DFT results

We ran LAK on a two-dimensional (2D) nanosheet of Mo4SeS5Te2 (remark: doubtful: it includes the strain energy of another functional's geometry) and found that its E_form is -0.70 eV per atom.

Experiment gives NiGe (Pnma) a = 5.4, b = 3.45, c = 5.85 Å (powder, X-ray diffraction, on the paper's own axes). When orthorhombic NiGe in Pnma is calculated with PBEsol, the a is 5.320 Å, the b-axis lattice constant is 3.430 Å, the unit-cell parameter c is 5.733 Å, the crystallographic density Dx is 8.339 g/cm3, the mean nearest-neighbor separation is 2.321 Å and the separation of the closest pair of atoms is 2.321 Å.

When Sn incorporated on the As sublattice (Sn_As) (site 4 of 4) in Al3InAs4 in R3m (25% Sn-doped) is calculated with PBEsol (remark: doubtful), the net spin magnetic moment per cell is 0.257 μB and the highest spin magnetic moment among all atomic sites is 0.061 μB.

We ran PBEsol on the Al3CoRhRu (010) surface in Amm2 (slab thickness = 8.3 Å) and found that its calculated band-gap energy is 0.00 eV.

We ran PBEsol on a neutral O interstitial in BaTaSbO6 in P312 (27-atom cell, from the pure elements) and found that its E_f is 0.71 eV.

When a neutral Ru vacancy (site 2 of 2) in Ru3IrO8 in C2/m (24-atom cell) is calculated with PBE+rVV10L, the DOS near EF (about ±0.4 eV) is 0.628 states/eV per atom.

We ran PBE on B incorporated on the C sublattice (B_C) in MoSiC2 in P-4m2 (25% B-doped) and found that its DOS near EF (about ±0.4 eV) is 0.592 states/eV per atom.

When CdMgS2 in P4/mmm is calculated with PBE, the highest phonon frequency at q = 0 for the cell used in the calculation is 261.8 cm-1 and the excess enthalpy over a mechanical mixture of Fm-3m CdS and Fm-3m MgS is 29.71 meV/atom.

When the NiRu (10-10) surface in R-3m (slab thickness = 6.0 Å) is calculated with LDA, the DOS near EF (about ±0.2 eV) is 1.837 states/eV per atom.

We ran PBE+D3(BJ) on MgCd5S3Te3 in Pm and found that its calculated maximum bandgap in the neighbourhood of the Fermi energy is 0.721 eV and its calculated E_gap (HOMO-LUMO) is 0.721 eV.

We ran PBEsol on Tl3NS3 in R3m (remark: doubtful: it includes the strain energy of another functional's geometry) and found that its E_form is 0.09 eV per atom.

When Li substituting for C (site 1 of 2) in graphite (C) in P63/mmc (1 in 48) is calculated with rVV10 (remark: doubtful: the moment doesn't fit the electron count, so bands are partly filled on this k-mesh), the net spin magnetic moment per cell is 1.289 μB and the highest spin magnetic moment among all atomic sites is 0.171 μB.

When AlGaZn3N4 in Cc is calculated with SCAN, the calculated band-gap energy is 1.10 eV.

We ran PBEsol on a two-dimensional (2D) nanosheet of 1T-titanium diselenide (layer count 3) and found that its work function φ is 5.41 eV.

When ZnO (P63mc) is measured, the volume is 11.90 Å³/atom (298 K, diffraction). When wurtzite zinc oxide in P6_3mc is calculated with PBE, the mean atomic volume is 12.3 Å³ per atom.

We ran TPSS on In2Ni in I4/mcm and found that its DOS near EF (about ±0.4 eV) is 0.481 states/eV per atom.